| Compound | Space group | System | Method | Theoretical band gap [eV] | lab value |
|---|---|---|---|---|---|
| InGaTe2 | P-6m2 | - | rSCAN | 0.50 | - |
| Y2HfGeO7 | Cm | -0.8% uniaxial strain along [010] | mBJ | 6.66 | - |
| Ca2O6SiTi | P4/mmm | - | RPBE | 1.88 | - |
| Mo2S8TaW | Pmm2 | -1.6% [001] uniaxial strain | GFN1-xTB (tight binding) | 0.00 | - |
| lanthanum silver oxysulfide (LaAgOS) | I-4m2 | keeping the YAgOS lattice | HSE03 | 0.99 | - |
| Mo6PbS8 | R-3 | +2.4% (0001) biaxial strain | DFT-PBEsol | 0.00 | - |
| wurtzite germanium carbide | P6_3mc | - | HSE06@PBE | 3.23 | - |
| S4SnTi | - | two-dimensional crystal, +3% equibiaxial in-plane strain | PBE+SOC | 0.26 | - |
| ZrS2 | P42/nmc | - | B3LYP | 1.93 | ZrS2 (C6, P-3m1): band gap = 1.68 eV (indirect) |
| BaPbZr2O6 | Pmm2 | +3% uniaxial strain along [001] | vdW-DF | 3.40 | - |
| CdF4Sn | R-3m | - | HSE06@PBE | 3.30 | - |
| As2LuPZn3 | P-6m2 | -1% [0001] uniaxial strain | PBE0@PBE | 2.23 | - |
| ordered LiTa0.5Nb0.5O3 | P4/m | at a pressure of 5 GPa | MS2 | 2.33 | - |
| Y2InGaO6 | R3 | at 4 GPa | PBE0@PBE | 5.35 | - |
| ordered PbS0.5Se0.5 | R-3m | -0.5% [1-100] uniaxial strain | DFT-HSE06 | 0.89 | unstrained PbS0.5Se0.5 (alloy, Fm-3m): band gap = 0.33 eV (300 K) |
| Hf2NiSi4Zr | Pm | +1% [010] uniaxial strain | DFT-PBEsol | 0.00 | - |
| cadmium tin nitride (CdSnN2) | P3m1 | keeping the ZnSnN2 lattice | DFT-PBE | 0.00 | - |
| ordered CdSe0.5Te0.5 | P3m1 | keeping the Hg2SeTe lattice | mBJ | 1.39 | - |
| ordered Cd0.5Hg0.5S0.5Te0.5 | P4/mmm | at a pressure of 1.5 GPa | DFT-PBE | 0.00 | - |
| AuKLi2O2 | P1 | - | HSE03 | 3.35 | - |
| CdMg7S6Te2 | P3m1 | - | HSE06@PBE | 1.54 | - |
| 3R-molybdenum disulphide | R3m | +0.75% (0001) biaxial strain | HSE06@PBE | 1.21 | - |
| VAl3 | I4/mmm | on the lattice of TaAl3 | DFT-PBEsol | 0.00 | - |
| NbO5Ta | P2_1/m | - | RPBE | 2.17 | - |
| antifluorite lithia | - | +2% (111) biaxial strain | HSE06@PBE | 6.57 | unstrained Li2O (Fm-3m): band gap = 8.0 eV |
| ZrPtSi | Pnma | +2.25% shear strain between [100] and [001] | WC | 0.00 | - |
| Hf3Mo3N8Nb2 | Pm | +3% axial strain along [100] at fixed cross-section | DFT-PBEsol | 0.00 | - |
| hexagonal Li3Sb | P63/mmc | on the lattice of Li3Bi | GW (G₀W₀@PBE) | 1.20 | unstrained Li3Sb (α, Na3As type, P63/mmc): band gap = 1.0 eV (thermal gap, approximate) |
| HfZrS4 | P3m1 | - | r²SCAN+rVV10 | 1.26 | - |
| BiSbSe4Sn | R3m | - | DFT-r2SCAN | 0.00 | - |
| Ag3Bi | Pmm2 | - | DFT-PBEsol | 0.00 | - |
| Ga7AlAs8 | Cm | -2% biaxial strain in the (100) plane | HSE06@PBE | 1.11 | - |